* Ba2P4SiTi (No. 15): r²SCAN density 3.75 g/cm³, energy above competing phases 104 meV/atom, cohesive energy 4.36 eV/atom
* nickel molybdenum oxide Ni2Mo3O8 (No. 186): r²SCAN+U (remark: the magnetic order is undecided) largest atomic moment 1.70 μB, magnetisation 0.33 T, lead of parallel spins over the best other order -1 meV per magnetic atom [observed: ordered moment = 1.1 μB (hexagonal, polar honeycomb M2Mo3O8 type, single crystal, for Ni, 2 K, single-crystal neutron diffraction)]
* hafnium dodecaboride (No. 225): r²SCAN bulk modulus 242 GPa
* CoFeSc2GaO7 (P63mc): r²SCAN+U bulk modulus 187 GPa
* NbWS5 (Pm): r²SCAN+rVV10 volume 19.5 Å³/atom
* 2H-silicon carbide: r²SCAN+rVV10 formation energy -0.32 eV/atom [observed: SiC (cubic, beta, F-43m): formation enthalpy = -65.3 kJ/mol (298.15 K)]
* N2O7Pt (No. 14): r²SCAN+rVV10 density 4.64 g/cm³, energy above competing phases 50 meV/atom, cohesive energy 3.86 eV/atom
* AlFN2O6 (No. 14): r²SCAN+rVV10 density 2.42 g/cm³, energy above competing phases -17 meV/atom, cohesive energy 4.38 eV/atom
* FeLi3O6 (No. 182): HSE volume 9.7 Å³/atom
* Ti4MnC3 (P63/mmc): r²SCAN magnetic moment 0.00 μB/atom
* vanadyl molybdate (No. 85): r²SCAN+U volume 13.4 Å³/atom [observed: volume = 13.30 Å³/atom (diffraction)]
* F7SiY (No. 59): HSE calculated least direct gap 9.07 eV
* copper vanadium sulfide Cu3VS3 (No. 161): r²SCAN+rVV10 density 4.86 g/cm³, energy above competing phases 93 meV/atom, cohesive energy 4.37 eV/atom, states at Fermi level 0.29 per eV per atom
* Mn3SSe2 (No. 9): r²SCAN+rVV10 magnetic moment 0.00 μB/atom
* B3Li2NO4 (No. 36): r²SCANh volume 6.6 Å³/atom
* calcium zirconium carbide CaZr5C3 (No. 8): r²SCAN magnetic moment 0.00 μB/atom
* strontium cobalt nitride Sr2CoN (No. 140): GGA-PBEsol magnetic moment 0.00 μB/atom
* scandium tungsten arsenide ScWAs3 (No. 8): r²SCAN+rVV10 calculated band gap 0.00 eV
* bismuth cobalt gallium oxide Bi2CoGaO6 (No. 11), non-spin-polarized: r²SCAN+U+rVV10 formation energy -1.52 eV/atom
* titanium manganese iron nitride Ti3Mn2FeN (No. 227): GGA-PBEsol shear modulus 124 GPa, Young's modulus 315 GPa
* lead aluminate (No. 40), (100) face: r²SCAN ionization potential 6.42 eV
* B2Be7C3 (No. 160): HSE calculated least direct gap 3.37 eV
* BiPO4 (Pnma): HSE calculated least direct gap 5.22 eV, calculated band gap with spin-orbit coupling 4.55 eV [observed: BiPO4 (phase not stated): band gap = 4.2 eV (approximate value)]
* Cr5B2 (Pmmn): r²SCAN formation energy -0.21 eV/atom